Formula & Symmetry & System & Theory & Remark & Result & experiment \\
\hline
ordered Ta0.75Nb0.25Co2 & R3m & +3% biaxial strain in the (0001) plane & PET-OMat-S (machine-learned potential) & - & volume 13.2 Å³ per atom & - \\
Ag & Im-3m & - & GFN1-xTB (tight binding) & - & volume 19.0 Å³ per atom & Ag (Fm-3m): volume 17.05 Å³/atom (293 K, diffraction) \\
rock-salt SrSe & Fm-3m & - & GW (G0W0@PBE) & - & calculated band gap 3.63 eV & band gap 3.81 eV (NaCl type, single crystal, 2 K, indirect, X conduction band to Γ valence band) \\
TaNbO5 & P2/m & - & MACE-MPA-0 (machine-learned potential) & - & volume 12.9 Å³ per atom & - \\
Ti2TaNbSi8 & Cm & +1% uniaxial strain along [001] & DFT (PBEsol) & - & volume 14.3 Å³ per atom & - \\
WSe3 & P4/ncc & - & PET-OMAD-S (machine-learned potential) & doubtful: it relaxed to a cell whose proportions differ from the given one's by over 8% & volume 27.8 Å³ per atom & - \\
SnScSbTe4 & - & sheet & DFT (PBE) & - & calculated band gap 0.62 eV & - \\
Cu & Fm-3m & - & EAM (force field) & - & shear modulus (Hill average) 47.99 GPa; Young's modulus (Hill average) 129.0 GPa; elastic constant C11 170.1 GPa; elastic constant C12 121.8 GPa; elastic constant C44 75.85 GPa; Poisson's ratio (Hill average) 0.344 & shear modulus 48.3 GPa (293 K, isotropic aggregate), Young's modulus 120 GPa (hard drawn), C11 168.4 GPa (fcc), C12 123 GPa (fcc, single crystal, 298 K), C44 75.3 GPa (fcc), Poisson's ratio 0.36 (commercially pure) \\
YAlN2 & P4/mmm & - & DFT (PBEsol) & - & elastic constant C13 101.1 GPa; elastic constant C33 365.0 GPa; elastic constant C44 147.6 GPa & - \\
InGa2As2Sb & Imm2 & -2% biaxial strain in the (001) plane & PET-OMat-S (machine-learned potential) & - & volume 27.1 Å³ per atom & - \\
RhCo & P-3m1 & +1% uniaxial strain along [11-20] & DFT (PBE) & - & density of states within about 0.4 eV of the Fermi level 1.254 states/eV per atom; largest spin moment on one atom 1.820 μB; energy relative to the unstrained cell 1.180 meV/atom; uniaxial stress, positive in tension 2.985 GPa & - \\
Hg3Al2S6 & R3 & - & DFT (PBE) & - & calculated band gap 1.14 eV & - \\
BAlP2 & R3m & - & HSE06@PBE & - & calculated band gap 1.18 eV & - \\
gahnite (ZnAl2O4) & - & -0.8% uniaxial strain along [001] & DFT (PBE) & - & energy relative to the unstrained cell 0.364 meV/atom; uniaxial stress, positive in tension -1.375 GPa & - \\
TiSiC2 & R3m & - & rSCAN & - & hole mass (harmonic mean over directions) 1.398 m_e & - \\
In7N2P3As2 & Cm & - & GFN1-xTB (tight binding) & - & bulk modulus 56 GPa & - \\
Ga3AsP2 & Imm2 & - & DFT (PBE) & - & volume 22.3 Å³ per atom & - \\
Na6AsBi & P-6m2 & - & DFT (PBEsol) & doubtful & shear modulus (Hill average) 10.34 GPa; Young's modulus (Hill average) 26.60 GPa; elastic constant C11 37.53 GPa; elastic constant C12 20.65 GPa; elastic constant C13 5.07 GPa; elastic constant C33 50.42 GPa & - \\
V2MoN3 & Immm & on the lattice of Ti2MoN3 & DFT (PBE) & - & density of states within about 0.2 eV of the Fermi level 0.890 states/eV per atom; spin polarisation near the Fermi level 42.40 %; largest spin moment on one atom 0.751 μB & - \\
w-BN & P63mc & +1.2% biaxial strain in the (0001) plane & non-SCC DFTB (tight binding) & - & energy relative to the unstrained cell 4.091 meV/atom; mean in-plane stress, positive in tension 8.288 GPa & - \\
Hf3Cr3B & Fd-3m & - & DFT (PBE) & - & volume 15.7 Å³ per atom & - \\
Ti2VS4Se2 & P3m1 & - & hybrid DFT (HSE06) & - & calculated band gap 0.00 eV & - \\
Mg2Co3Ni3C2 & P-4m2 & +1.5% biaxial strain in the (001) plane & DFT (LDA) & - & lattice constant a 3.765 Å; lattice constant c 7.388 Å; density 6.748 g/cm³; mean distance to the nearest neighbour 2.018 Å; shortest distance from Ni to its first shell of neighbours 1.851 Å; longest distance from Ni to its first shell of neighbours 1.883 Å & - \\
AgInCuSn & Pm & +1.2% biaxial strain in the (001) plane & DFT (PBEsol) & - & longest distance from In to its first shell of neighbours 3.203 Å & - \\
Sn2HgSeTe2 & P-3m1 & - & DFT (PBE) & - & volume 29.8 Å³ per atom & - \\
Rb2PtC2 & P-3m1 & on the lattice of K2PtC2 & DFT (r2SCAN) & - & mean distance to the nearest neighbour 2.099 Å; mean distance from the Rb site to its 3 nearest neighbours 3.002 Å & - \\
Sn2W2S7Se & P3m1 & - & SCAN & doubtful: it includes the strain energy of another functional's geometry & formation energy -0.35 eV per atom & - \\
Ca3WO6 & R-3 & at 16 GPa & DFT (PBEsol) & - & lowest optical phonon at the zone centre (negative if imaginary) 91.57 cm⁻¹; mean electronic relative permittivity 4.177; long-wavelength refractive index (mean over directions) 2.044; birefringence (extraordinary less ordinary index) -0.052 & - \\
InAlN2 & P3m1 & at 3 GPa & DFT (PBE) & - & volume 13.0 Å³ per atom & - \\
CdZnSnO4 & Pmma & +0.8% biaxial strain in the (001) plane & DFT (PBE) & doubtful & hole mass (harmonic mean over directions) 3.247 m_e & - \\
cubic WO3 & - & -1% biaxial strain in the (001) plane & DFT (r2SCAN) & doubtful & mean electron effective mass 0.26 electron masses & unstrained WO3 (P21/c): electron mass 0.9 m_e (298 K, approximate value) \\
MnRh2O4 & Fd-3m & +2.4% biaxial strain in the (001) plane, other dimensions held & DFT (PBEsol) & - & net magnetic moment 0.00 μB per atom & - \\